Simulation summary

We ran AM05 on Sc2TiN3 (Cmmm, orthorhombic) and found that its computed band gap is 0.00 eV.

We ran DFT (PBEsol) on Cu2CoGeTe4 (I-42m, tetragonal) (remark: not the ground state) and found that its volume is 25.2 Å³ per atom.

In the lab, ScSb (Fm-3m) shows a bulk modulus of 58 GPa. When scandium monoantimonide (P63/mmc, hexagonal) (optimized from the NiAs prototype) is calculated with HISS, the bulk modulus is 73 GPa.

When AlBi2Se4 (R-3m, rhombohedral) (in the InBi2Se4 lattice) is calculated with hybrid DFT (HSE06), the computed band gap is 0.00 eV.

When Ba2ScBiO6 (R-3, rhombohedral) is calculated with MACE-MPA-0 (machine-learned potential), the volume is 15.3 Å³ per atom.

When MgHg2Zn3Te6 (Pmm2, orthorhombic) is calculated with DFT (PBEsol), the formation energy is -0.37 eV per atom.

When ordered Hg0.25Zn0.75Se (P-4m2, tetragonal) is calculated with HSEsol, the volume is 23.7 Å³ per atom.

We ran MACE-MPA-0 (machine-learned potential) on Ti2Rh2MgZn (C2/m) and found that its shear modulus (Hill average) is 43.32 GPa, its Young's modulus (Hill average) is 117.4 GPa, its Poisson's ratio (Hill average) is 0.355, its longitudinal speed of sound in a polycrystal is 5.260 km/s, its transverse speed of sound in a polycrystal is 2.495 km/s and its elastic Debye temperature is 334.8 K.

When HfTaSnSe6 (Cm, monoclinic) is calculated with rev-vdW-DF2, the density of states within about 0.2 eV of the Fermi level is 0.261 states/eV per atom.

We ran MACE-MPA-0 (machine-learned potential) on YbRuIn2 (Cmcm) and found that its volume is 22.3 Å³ per atom.

Experiment gives unstrained GaAs (F-43m) a volume of 22.59 Å³/atom (diffraction). We ran GFN1-xTB (tight binding) on wurtzite gallium monoarsenide (-1.5% (11-20) biaxial strain) and found that its volume is 23.6 Å³ per atom.

We ran GFN1-xTB (tight binding) on ordered In0.4Al0.6P (R3m, rhombohedral) (+2% (0001) biaxial strain) and found that its energy relative to the unstrained cell is 7.219 meV/atom and its mean in-plane stress, positive in tension is 2.436 GPa.